ZrCuCsS3 [Cmcm], at the r²SCAN equilibrium geometry / r²SCAN0 / calculated minimum vertical gap between the valence and conduction bands: 2.39 eV; vs observed: band gap 1.42 eV (diffuse reflectance)
Zn2Ca [Imma] / HSE06+D3 / heat of formation: -0.26 eV atom⁻¹; vs observed: formation enthalpy -22.5 kcal/mol (298 K)
rutile MnF2 [P42/mnm] / HSE06+D3 (remark: D3 may have made this false; the highest of several in any direction) / ω_LO(Γ): 503 cm-1
RhLaO3 [Pnma], at the r²SCAN equilibrium geometry / LAK / calculated minimum vertical gap between the valence and conduction bands: 1.05 eV; vs observed: band gap 1.35 eV
InVO4 [Cmcm] / DFT-LDA / bulk modulus K: 86 GPa; vs observed: bulk modulus 69 GPa (powder, synchrotron X-ray diffraction in a diamond-anvil cell)
rocksalt NdN / RPBE / V/N: 17.6 Å3/atom; vs observed: volume 16.87 Å³/atom (diffraction)
Al2Gd [Fd-3m] / BEEF-vdW / elastic stiffness c33: 166 GPa / elastic stiffness c44: 59.2 GPa / elastic stiffness c66: 59.2 GPa; vs observed: C44 64.61 GPa (4 K, measured elastic constants)
olivine-type Al2BeO4, at the r²SCAN equilibrium geometry / DD-RSH-CAM / calculated bandgap energy: 10.41 eV; vs observed: band gap 9.0 eV (single crystal, 300 K, estimate from VUV reflection and luminescence excitation spectra)
Si2ON2 [Cmc21] / r²SCAN+rVV10 / crystal cohesive energy: 6.29 eV atom⁻¹
MAX-phase V2GeC / BLYP / orientation-averaged shear modulus G: 85.2 GPa / aggregate Young's modulus: 217 GPa / isotropic Poisson's ratio: 0.270 / elastic stiffness c11: 253 GPa / elastic stiffness c12: 104 GPa / elastic stiffness c13: 115 GPa
KAsSe2 [Cc] / HSE06 hybrid DFT / lattice parameter a: 7.867 Å / b lattice parameter: 11.195 Å / cell length c: 12.731 Å / angle between the a and c axes: 106.76 degrees
Na2B8O13 [P21/c] / revPBE (remark: it relaxed far from the starting structure) / V/N: 11.8 Å3/atom; vs observed: volume 10.70 Å³/atom (diffraction)
cubic Co3O4 / HSE06 hybrid DFT (remark: in its own antiferromagnetic order) / magnetic moment: 0.00 Bohr magnetons per atom
β-CdTeO3 / r2SCAN meta-GGA / heat of formation: -1.26 eV atom⁻¹; vs observed: CdTeO3 (phase not stated): formation enthalpy -645.6 kJ/mol, or -1.338 eV/atom (crystalline)
NiWO4 [P2/c] / HSE06 hybrid DFT / V/N: 10.7 Å3/atom; vs observed: volume 10.65 Å³/atom (diffraction)
AlTi2N [P63/mmc] / HSE06+D3 / V/N: 12.3 Å3/atom
cubic Sc2O3 [Ia-3] / vdW-DF2 / calculated bandgap energy: 3.80 eV; vs observed: band gap 6.0 eV (approximate)
Mn3Sn [P63/mmc] / rev-vdW-DF2 (remark: in its own antiferromagnetic order) / magnetic moment: 0.00 Bohr magnetons per atom
hcp Tm / LAK / bulk modulus K: 48 GPa; vs observed: bulk modulus 44.5 GPa (hexagonal)
CdTmCsTe3 [Cmcm] / optB86b-vdW / heat of formation: -1.08 eV atom⁻¹
MnP-type CoP / revTPSS / orientation-averaged shear modulus G: 123 GPa / aggregate Young's modulus: 312 GPa / isotropic Poisson's ratio: 0.266 / elastic stiffness c11: 391 GPa / elastic stiffness c12: 161 GPa / elastic stiffness c13: 130 GPa
FeSi-type GaPd / RPBE / heat of formation: -0.63 eV atom⁻¹; vs observed: formation enthalpy -143.2 kJ/mol, or -0.7421 eV/atom (powder, direct synthesis calorimetry)
BaV2O6·H2O [P212121] / r2SCAN meta-GGA / V/N: 13.6 Å3/atom
inverse spinel Fe2MgO4 [Imma] / BEEF-vdW / heat of formation: -1.77 eV atom⁻¹; vs observed: Fe2MgO4 (Fd-3m): formation enthalpy -341.4 kcal/mol (298 K)